r2SCAN meta-GGA gives TiMnPtIn [F-43m] (on the lattice of TiMnPtAl) (remark: doubtful) a mean distance to the nearest neighbour of 2.605 Å and a mean distance from the In site to its 8 nearest neighbours of 2.605 Å. DFT (PBEsol) predicts that LaYNi4Si4 [Cmmm] has a formation energy of -0.87 eV per atom. HSE06 hybrid DFT gives MnGa2Se4 [I-4] (+0.5% uniaxial strain along [001]) a lattice constant a of 5.733 Å, a lattice constant c of 10.91 Å, a density of 4.726 g/cm³, a mean distance to the nearest neighbour of 2.444 Å, a shortest distance from Ga to its first shell of neighbours of 2.423 Å and a longest distance from Ga to its first shell of neighbours of 2.424 Å. As measured, unstrained MnGa2Se4 (defect chalcopyrite, I-4) has a = 5.677, c = 10.761 Å. r2SCAN meta-GGA predicts that Al4Co5Ti [P4/mmm, No. 123] (+3% strain applied along the [110] axis) has a density of states within about 0.2 eV of the Fermi level of 0.406 states/eV per atom, a spin polarisation near the Fermi level of 56.94 % and a largest spin moment on one atom of 0.706 μB. LAK gives Al4BP5 [I-4m2] a volume of 18.9 Å³ per atom. DFT-LDA gives KO [Cmce, No. 64] a mean electron effective mass of 0.95 electron masses. r²SCAN+rVV10 gives C8H20AsLiO4 [C2/c, No. 15] (under 6 GPa pressure) a largest spin moment on one atom of 0.760 μB. SevenNet-0 (machine-learned potential) predicts that Ni7Ir5 [P3m1, No. 156] has an elastic constant C44 of 58.96 GPa, a Poisson's ratio (Hill average) of 0.376, a longitudinal speed of sound in a polycrystal of 4.893 km/s, a transverse speed of sound in a polycrystal of 2.184 km/s and an elastic Debye temperature of 314.9 K. SevenNet-0 (machine-learned potential) gives SnHgCuLiTe4 [I-4, No. 82] (remark: without LO-TO splitting) a highest zone-center phonon frequency of 286 cm⁻¹. DFT (PBEsol) predicts that SnHg3Se2Te2 [P4mm, No. 99] has a density of states within about 0.2 eV of the Fermi level of 0.391 states/eV per atom. r²SCAN+D3(BJ) predicts that CH7F5N6O2S [P-1, No. 2] (under 2 GPa pressure) (remark: doubtful) has a mean electron effective mass of 7.51 electron masses. r2SCAN meta-GGA predicts that Cd4Pb6Se4TeS5 [Pm, No. 6] (-4.5% strain applied along the [100] axis) has a volume of 25.5 Å³ per atom. PET-OMat-S (machine-learned potential) predicts that Co2Fe13 [C2/m, No. 12] has a shear modulus (Hill average) of 85.08 GPa, a Young's modulus (Hill average) of 214.0 GPa, a Poisson's ratio (Hill average) of 0.258, a longitudinal speed of sound in a polycrystal of 5.665 km/s, a transverse speed of sound in a polycrystal of 3.236 km/s and an elastic Debye temperature of 474.3 K. DFT (PBEsol) gives Ta8NiC4S8 [R-3m] (+0.5% biaxial strain in the (0001) plane) a lattice constant a of 6.557 Å, a lattice constant c of 24.98 Å, a density of 9.700 g/cm³, a mean distance to the nearest neighbour of 2.286 Å, a shortest distance from S to its first shell of neighbours of 2.353 Å and a longest distance from S to its first shell of neighbours of 2.517 Å. DFT (PBEsol) gives CsTaBr6 [R-3] a density of 4.432 g/cm³, a mean distance to the nearest neighbour of 2.666 Å, a lattice constant a of 7.225 Å, a lattice constant c of 19.72 Å and a mean distance from the Br site to its first shell of neighbours of 2.515 Å. r²SCAN+rVV10 predicts that C30H18 [P21/c, No. 14] (remark: doubtful) has a mean electron effective mass of 2.60 electron masses. AM05 predicts that Ti2YN3 [I4/mmm, No. 139] (at the lattice parameters of YZr2N3) has a calculated band gap of 0.00 eV. HSE06+BSE predicts that SrCaY4O8 [F-43m] (-2.4% biaxial strain in the (001) plane) has a refractive index at 589 nm with excitons of 1.988. DFT (PBEsol) gives Sn3Y [Pm-3m, No. 221] (at the lattice parameters of USn3) an elastic constant C44 of 44.48 GPa, a Poisson's ratio (Hill average) of 0.354, a longitudinal speed of sound in a polycrystal of 3.982 km/s, a transverse speed of sound in a polycrystal of 1.893 km/s and an elastic Debye temperature of 221.6 K. Experimentally, unstrained Sn3Y (Pm-3m) has a Debye temperature of 210 K (calorimetric). PET-OMAD-S (machine-learned potential) predicts that MgSn2PbTe4 [Pmm2, No. 25] has a lowest optical phonon at the zone centre (negative if imaginary) of 29.98 cm⁻¹. HSE06 hybrid DFT gives CaSb [P63/mmc, No. 194] (under biaxial strain of +4.5% in the (0001) plane, other dimensions fixed) (remark: doubtful) an energy relative to the unstrained cell of 36.51 meV/atom. HSE06 hybrid DFT gives BiCsS2 [R3m, No. 160] (at the lattice parameters of RbBiS2) a calculated band gap of 1.72 eV. Experiment gives unstrained BiCsS2 (γ) a band gap of 1.1 eV. PET-OMat-S (machine-learned potential) gives Ga2NiMnSr [C2, No. 5] a formation energy of -0.23 eV per atom. HSE06+D3 predicts that C13H6F3I2N [P212121, No. 19] has a calculated band gap of 3.31 eV.